Calculated properties

orthorhombic BaGa4O7 in Pmn21, -1% biaxial strain parallel to (001) by SevenNet-l3i5 (machine-learned potential) => E_strain 0.821 meV/atom, avg. in-plane stress (+ = tension) -0.873 GPa
MoGe2 in P6222 by r2SCAN meta-GGA => cell volume per atom 15.0 Å³ per atom; vs expt.: MoGe2 (Pnma): volume = 15.65 Å³/atom (diffraction)
tetragonal Cs2YInI6 in P4/mmm by DFT (PBEsol) => cell volume per atom 47.4 Å³ per atom
rhombohedral C5N4 in R3c, shear strain of +6.75% between the [1-100] and [11-20] directions by HSE06+D3 => theoretical bandgap 7.51 eV
orthorhombic carbon dioxide in Pbcn by HSE06+D3 => relative total energy (Pa-3 phase taken as zero) 11.08 meV/atom
LuGaO3 in Pm-3m by WC => cell volume per atom 11.1 Å³ per atom
hexagonal TiWInC in P63mc by DFT (PBEsol) => bulk modulus B 177 GPa
γ-nitrogen (N) by HSE06+D3(BJ) => theoretical smallest direct gap 9.058 eV, hole effective mass m_h* harmonically averaged over directions 4.271 m_0; vs expt.: N2 (Pa-3): optical gap = 8.5 eV (film, 6 K, VUV absorption)
orthorhombic BeCu2GeS4 in Aem2 by SevenNet-0 (machine-learned potential) => bulk modulus B 73 GPa
LiNi2IO6 in R3 by PET-OMat-S (machine-learned potential) => bulk modulus B 100 GPa
Mg2Pb5S5Se2 in Cm by DD-r2SCANH => theoretical smallest direct gap 1.423 eV
tetragonal RhCo3Ag3Cu in P-4m2, -0.75% biaxial strain parallel to (110) by DFT (PBEsol) => unit-cell parameter a 3.830 angstrom, unit-cell edge length c 7.210 angstrom, crystal density 10.47 g/cc, mean NN distance 2.578 angstrom, shortest Rh nearest-neighbour distance 2.688 angstrom, longest Rh bond length in the first coordination shell 2.728 angstrom
tetragonal GdMnRuGe2 in I-4m2, +1% biaxial strain parallel to (001) by DFT (PBEsol) => unit-cell parameter a 4.047 angstrom, unit-cell edge length c 10.48 angstrom, crystal density 8.867 g/cc, mean NN distance 2.574 angstrom, shortest Gd nearest-neighbour distance 3.129 angstrom, longest Gd bond length in the first coordination shell 3.311 angstrom
tetragonal Mg5Zr3 in I4/mmm by r2SCAN meta-GGA => D(E) averaged from about 0.2 eV below to about 0.2 eV above E_F 0.959 states/eV per atom
tetragonal NaNbWO6 in P-421m by HSE06 hybrid DFT => theoretical smallest direct gap 3.915 eV, median optical transition energy 8.207 eV
hexagonal chromium disilicide, +1.5% biaxial strain parallel to (0001) by LC-ωPBE => theoretical bandgap 5.85 eV; vs expt.: unstrained CrSi2 (P6222): band gap = 0.35 eV